Calculations on Sc5AsSe5 (space group C2/m) with MACE-MPA-0 (machine-learned potential) yield a formation energy of -1.66 eV/atom.
With WC, we obtain for Ga2Al2NPAs2 (space group C2, no. 5) (remark: doubtful: it includes the strain energy of another functional's geometry) a formation energy of -0.44 eV/atom.
With PET-OMat-S (machine-learned potential), we obtain for NiCo2Ir (space group P-6m2, no. 187) a formation energy of 0.06 eV/atom.
Calculations on Cs2SrSnGeSe4 (space group Cm) with SevenNet-0 (machine-learned potential) yield a formation energy of -1.07 eV/atom.
With DFT-LDA, we obtain for SnRuMn2 (space group F-43m, no. 216) (remark: doubtful: it includes the strain energy of another functional's geometry) a formation energy of 0.12 eV/atom.
With PET-OMAD-S (machine-learned potential), we obtain for VNbTaGe2 (space group Pmc21, no. 26) a formation energy of -0.39 eV/atom.
Calculations on germanium diselenide (space group P41212, no. 92) with DFT (PBEsol) yield a formation energy of -0.17 eV/atom. Measurements on GeSe2 (P21/c) find a formation enthalpy of -102 kJ/mol (by combustion calorimetry in fluorine).
Calculations on ZnCd3Se4 (space group I-42m, no. 121) with optB88-vdW (remark: doubtful: it includes the strain energy of another functional's geometry) yield a formation energy of -0.60 eV/atom.
With DFT (PBEsol), we obtain for CdSrAsI (space group R-3m, no. 166) (remark: doubtful: it includes the strain energy of another functional's geometry) a formation energy of -1.09 eV/atom.
With mBEEF, we obtain for Sn3Ge4Se2Te5 (space group Cm, no. 8) (remark: doubtful: it includes the strain energy of another functional's geometry) a formation energy of -0.11 eV/atom.
Calculations on Bi2Pd4Sr3Sb2 (space group P-3m1, no. 164) with MS1 (remark: doubtful: it includes the strain energy of another functional's geometry) yield a formation energy of -0.73 eV/atom.
With MS2, we obtain for TaTiZrGe2 (space group Cmmm, no. 65) (remark: doubtful: it includes the strain energy of another functional's geometry) a formation energy of -0.73 eV/atom.
With PET-MAD-S 1.6 (machine-learned potential), we obtain for WTaN2 (space group Cmc21, no. 36) a formation energy of -0.75 eV/atom.
Calculations on CuScSe2 (space group P2/m, no. 10) with r2SCAN meta-GGA (remark: doubtful: it includes the strain energy of another functional's geometry) yield a formation energy of -1.29 eV/atom.
With DFT (PBEsol), we obtain for SnCd2Se2S2 (space group P1, no. 1) a formation energy of -0.47 eV/atom.
Calculations on Rh2BaGe2 (space group I4/mmm, no. 139) with HSE06 hybrid DFT (remark: doubtful: it includes the strain energy of another functional's geometry) yield a formation energy of -0.90 eV/atom.